- MoCu3 in No. 223: GGA-PBEsol E_form 0.6 eV atom⁻¹
- WMoRuNi in Pmm2: PET-OMat-S (machine-learned potential) E_form 0.0 eV atom⁻¹
- TaNb5C3S6 in No. 8: rVV10 E_form -1.0 eV atom⁻¹
- Pb2Zn2SSe3 in Cm: MACE-MPA-0 (machine-learned potential) E_form -0.5 eV atom⁻¹
- SrMnInP in No. 129: HSE E_form -0.6 eV atom⁻¹
- V4Ta5 in No. 139: r²SCAN E_form 0.0 eV atom⁻¹
- Pb5S3Se2 in Immm: GGA-PBEsol E_form -0.5 eV atom⁻¹
- D022 VAl3 in No. 139: GGA-PBEsol E_form -0.3 eV atom⁻¹ [expt.: formation enthalpy = -111 kJ/mol (at 298 K, by calorimetry)]
- Cr3Co in No. 223: GGA-PBEsol E_form 0.0 eV atom⁻¹
- NiAs-type NbS, initial structure: NiAs type: MS-PBEl E_form -0.9 eV atom⁻¹
- InCoGaF6 in No. 5: HSE E_form -2.5 eV atom⁻¹
- HgB2C8N8 in No. 164: LDA (remark: doubtful: it includes the strain energy of another functional's geometry) E_form 0.4 eV atom⁻¹
- Cd3Se2Te in No. 156: GGA-PBEsol E_form -0.5 eV atom⁻¹
- Nb2WReS8 in No. 38: rev-vdW-DF2 (remark: doubtful: it includes the strain energy of another functional's geometry) E_form -1.1 eV atom⁻¹
- Nb5Ga2C3 in No. 166: mBEEF (remark: doubtful: it includes the strain energy of another functional's geometry) E_form -0.6 eV atom⁻¹